LiTiS2 (space group R-3m) / DFT-r2SCAN / formation enthalpy -1.63 eV/atom
Rb2Te5 (space group P2_12_12_1) / DFT-HSE06 / theoretical electronic band gap 1.09 eV
HgGa2SiAs4 (space group I-42m), wavelength: 940, thickness: 600, diameter: 5, bias: 1.2, gap: HSE06, bands: hse06 / AMSET (on HSE06's bands) / μn (photodiode) 4110.6 cm²/Vs / μh (photodiode) 250.8 cm²/Vs
KCsSb (space group R-3m) / r²SCAN+rVV10 / total magnetic moment per atom 0.00 μB per atom
CaMg5Pd (space group Cmcm), spin-orbit: if heavy / DFT-r2SCAN / ρph(300 K) along the best-conducting direction (r2SCAN, SOC-corrected where applicable) 7.69 μΩ-cm / resistivity along the most resistive direction divided by that along the least resistive (r²SCAN, any spin-orbit correction included) 1.92 / electrical resistivity due to phonon scattering at 77 K in the Ziman approximation, using r2SCAN with any correction for spin-orbit interaction 1.59 μΩ-cm / r2SCAN phonon-limited temperature coefficient of resistivity α at room temperature with any correction for spin-orbit coupling 0.367 % per K / Drude transport lifetime τtr at room temperature 18.8 fs / r2SCAN plasma frequency 4.92 eV
OF (space group C2) / DFT-HSE06 / theoretical electronic band gap 5.11 eV
LiCu2Ge (space group Fm-3m) / DFT-r2SCAN / volume per atom 12.4 Å³/atom; vs measured: volume 12.78 Å³/atom (diffraction)
CdCa3O4 (space group R-3m) / DD-r²SCANH with spin-orbit coupling / DD-r2SCANH minimum direct gap minus fundamental gap 0.15 eV
Ga12HgK4Sb4P6 (space group I-43m), (2 1 1) surface / DFT-r2SCAN (remark: may be polar) / γ_surf 0.64 J/m^2
24R-SiC / DFT-HSE06 / total magnetic moment per atom 0.00 μB per atom
scheelite-type MoSrO4, (1 1 4) surface / DFT-r2SCAN / γ_surf 0.66 J/m^2
Be2W (space group Fd-3m) / DFT-r2SCAN / total magnetic moment per atom 0.00 μB per atom
MoBO3 (space group R-3c) / r²SCAN+U, with HSE06's ε∞ / static relative permittivity 7.4
VCu3TeS3 (space group R3m), temperature: 300, grain: 50 / Boltzmann equation in PET-MAD, on a structure that the potential relaxed and DFT didn't / off-diagonal fraction κOD/κL at room temperature (phonon Boltzmann transport, MLFF) 0.75 % / Γ_4ph/Γ_total of heat-carrying modes (300 K, BTE, ML potential) 13.5 % / phonon mean free path at 50% cumulative lattice thermal conductivity at room temperature (BTE, machine-learning potential) 121.3 nm / aa component of the lattice thermal conductivity tensor at room temperature (phonon Boltzmann equation, ML interatomic potential) 7.24 W/(m·K) / bb component of the lattice thermal conductivity tensor at room temperature (BTE with MLIP force constants) 7.24 W/(m·K) / c-axis κ_lat at room temperature from Boltzmann transport with a machine-learned force field 7.31 W/(m·K)
Rb3As4OBr2Cl4F7 (space group P1) / DFT-HSE06 / volume per atom 28.9 Å³/atom
AlHg2CuTe4 (space group P222_1) / DFT-HSE06 / theoretical electronic band gap 0.83 eV
Ba2FeSbO6 (space group Fm-3m), temperature: 300 / DFT-HSE06 / fraction of the scattering of heat-carrying phonons arising from four-phonon (4ph) processes in an HSE06 Boltzmann transport calculation at room temperature 7.7 % / MFP below which phonons contribute 50% of κ_lat at room temperature (HSE06, BTE) 29.9 nm
As2Te2Se (space group P2_1/c) / r²SCAN+D4 / bulk modulus 18 GPa
InGe2O6 (space group P-31m) / r²SCAN+rVV10 / largest atom-resolved magnetic moment 0.37 μB / spontaneous magnetization 0.00 T / magnetic energy difference ΔE = E_other − EFM (lowest-energy other order) -6 meV per magnetic atom
Os2TiAl (space group P4/mmm) / DFT-r2SCAN / formation enthalpy -0.65 eV/atom
TaCrO4 (space group P2/m) / r²SCAN+U / formation enthalpy -2.75 eV/atom
Be3Li3As2P (space group P4/nmm) / DFT-r2SCAN / max. principal κL (300 K, BTE, r2SCAN) 8.56 W/(m·K)
InGa2N3 (space group Cc), gap: own, wavelength: 1550, thickness: 500 / DFT-r2SCAN / theoretical energy of the absorption threshold above the fundamental gap 0.03 eV / theoretical Kane energy at the minimum direct band gap 6.28 eV / real part of the complex refractive index at 1550 nm 2.41 / birefringence at a wavelength of 1550 nm 0.017
Ag6O12S (space group F-43m) / DFT-r2SCAN / bulk modulus 124 GPa